Computed values

stannite Cu2ZnGeSe4 in I-42m was studied in MS2, where its calculated bandgap equals 0.00 eV. In the lab, Cu2ZnGeSe4 (phase not stated) shows a band gap of 1.6 eV (direct).

Tm2ZnS4 in Pnma (structure relaxed at the r²SCAN level) was studied in DD-RSH-CAM (remark: 4f levels left out), where its calculated bandgap equals 3.90 eV. Experimentally, it has a band gap of 3.6 eV (olivine type).

Cd2SnO4 in Pbam was studied in B3LYP, where its calculated bandgap equals 2.23 eV.

SnP2S6 in R3 (geometry from r2SCAN plus rVV10 nonlocal correlation) was studied in DD-RSH-CAM with spin-orbit coupling, where its calculated bandgap equals 2.58 eV. When it is measured, the band gap is 2.3 eV (layered rhombohedral R3, single crystal, UV-Vis-NIR transmission).

Yb2CdS4 in Fd-3m was studied in revPBE, where its calculated bandgap equals 0.00 eV. In the lab, Yb2CdS4 (Fd-3m) shows a band gap of 2.4 eV (powder, 300 K, optical).

Within HSE06, Cd4As2I3 in Pa-3 is found to have a calculated bandgap of 2.06 eV.

Within r2SCAN0, orthorhombic LaGaO3 in Pnma is found to have a calculated bandgap of 6.84 eV. When it is measured, the band gap is 4.4 eV.

rock-salt VO in Fm-3m was studied in PBEsol, where its calculated bandgap equals 0.00 eV.